Computed values

According to AM05, ZnTa2O6 (space group P4_2/mnm, tetragonal) has an average volume per atom of 11.5 Å3/atom. In the lab, ZnTa2O6 (Pbcn) shows a volume of 11.32 Å³/atom (diffraction).
At the PET-OMAD-S (machine-learned potential) level, LuHf2In5 (space group Cmmm, orthorhombic) shows an average volume per atom of 22.0 Å3/atom.
At the WC level, Ag3Cd2BiO6 (space group C2/m, monoclinic) shows an average volume per atom of 15.9 Å3/atom.
According to PBEsol, ScGa2AlN4 (space group Ama2, orthorhombic) has an average volume per atom of 11.8 Å3/atom.
According to r²SCAN, GeSi7C2 (space group P1, triclinic) has an average volume per atom of 16.1 Å3/atom.
According to MACE-MPA-0 (machine-learned potential), TiTe4 (space group P4/mcc, tetragonal) has an average volume per atom of 29.8 Å3/atom.
According to PBEsol, SrSiAs2O8 (space group C2/m) has an average volume per atom of 12.5 Å3/atom.
According to r²SCAN, Hf2CrN3 (space group I4/mmm, tetragonal) has an average volume per atom of 11.0 Å3/atom.
According to SevenNet-l3i5 (machine-learned potential), Li4SO (space group P4/mmm, tetragonal) has an average volume per atom of 11.8 Å3/atom.
According to PBEsol, TiNb4Ge3 (space group I4/mcm, tetragonal) has an average volume per atom of 16.0 Å3/atom.
At the PET-MAD-S 1.6 (machine-learned potential) level, Mg2ZrAu2Ga2 (space group C2/m, monoclinic) shows an average volume per atom of 18.6 Å3/atom.
At the PBEsol level, CsRbO (space group R3m) shows an average volume per atom of 32.5 Å3/atom.
According to PBEsol, LiBeSb (space group P4/nmm, tetragonal) has an average volume per atom of 17.6 Å3/atom. In experiments on LiBeSb (P63mc), the volume is 16.78 Å³/atom (diffraction).
At the r2SCAN+rVV10 level, Hf3Co (space group Cmcm, orthorhombic) shows an average volume per atom of 18.9 Å3/atom.
According to MACE-MPA-0 (machine-learned potential), PtCo3Si2 (space group Pmc21) has an average volume per atom of 11.7 Å3/atom.
At the SevenNet-l3i5 (machine-learned potential) level, Pt3Ag5 (space group Cmmm, orthorhombic) shows an average volume per atom of 17.1 Å3/atom.
At the PBEsol level, RbGdTe4 (space group P4/nbm, tetragonal) shows an average volume per atom of 34.6 Å3/atom. Measurements on it find a volume of 35.29 Å³/atom (diffraction).
At the HSE06 level, Pb3Mg2Se2Te3 (space group Immm, orthorhombic) shows an average volume per atom of 29.2 Å3/atom.
According to Stillinger-Weber (force field), Hg2SeS (space group Cm, monoclinic) has an average volume per atom of 26.6 Å3/atom.
According to PBEsol, BaNCOI (space group Pnma, orthorhombic) has an average volume per atom of 22.9 Å3/atom. As measured, BaNCOI (Pnma) has a volume of 23.53 Å³/atom (298 K, diffraction).
At the r²SCAN level, hexagonal ZrO shows an average volume per atom of 12.9 Å3/atom. When ZrO (Fm-3m) is measured, the volume is 12.33 Å³/atom (diffraction).
According to HSE06, MgZn2SnSe4 (space group I-42m, tetragonal) has an average volume per atom of 27.3 Å3/atom.
At the rVV10 level, Ta2MoWS8 (space group Pmm2, orthorhombic) shows an average volume per atom of 19.3 Å3/atom.
According to PET-OMAD-S (machine-learned potential), RbPbTlBr6 (space group P312, trigonal) has an average volume per atom of 39.2 Å3/atom.
According to WC, RbMnBr3 (space group P6_3/mmc, hexagonal) (remark: not the ground state) has an average volume per atom of 30.2 Å3/atom. Experiment gives RbMnBr3 (P63/mmc) a volume of 31.43 Å³/atom (diffraction).
At the PBEsol level, Fr2Cs2CuBr3 (space group Cmmm, orthorhombic) shows an average volume per atom of 47.7 Å3/atom.
According to PBEsol, MgIrZn2 (space group Fmmm) has an average volume per atom of 14.2 Å3/atom.
At the PBEsol level, Mg5CdSe6 (space group C2/m, monoclinic) shows an average volume per atom of 20.6 Å3/atom.
According to TM, SrMg4Ge3 (space group P4/mmm, tetragonal) (remark: doubtful: the cell isn't fully relaxed) has an average volume per atom of 22.1 Å3/atom.
According to PBEsol, Sc3GaN4 (space group C2/m, monoclinic) has an average volume per atom of 10.8 Å3/atom.
At the MACE-MPA-0 (machine-learned potential) level, Cu2HgGeS2Te2 (space group Fmm2, orthorhombic) shows an average volume per atom of 25.1 Å3/atom.
At the PBEsol level, Zr5Ti3Pd2Au2 (space group Imm2) shows an average volume per atom of 18.6 Å3/atom.